How well do first-principles methods describe SrMg2 (P63/mmc)?

Lattice constant a
- calculated, DFT (LDA): 6.341 Å
- expt.: 6.475 Å
- expt.: 6.439 Å (MgZn2 type (C14))
- expt.: 6.43 Å (C14 (MgZn2 type))
- expt.: 6.484 Å

Formation energy
- calculated, DFT (LDA): -0.117 eV/atom
- expt.: -21.3 kJ/mol, or -0.0737 eV/atom (formation enthalpy, Laves phase)
- expt.: -21.4 kJ/mol, or -0.0738 eV per atom (formation enthalpy)

Volume
- calculated, DFT (LDA): 29.06 Å³/atom
- calculated, MACE-MPA-0 (machine-learned potential): 31.49 Å³/atom
- expt.: 31.40 Å³/atom (diffraction)

Lattice constant c
- calculated, DFT (LDA): 10.01 Å
- expt.: 10.451 Å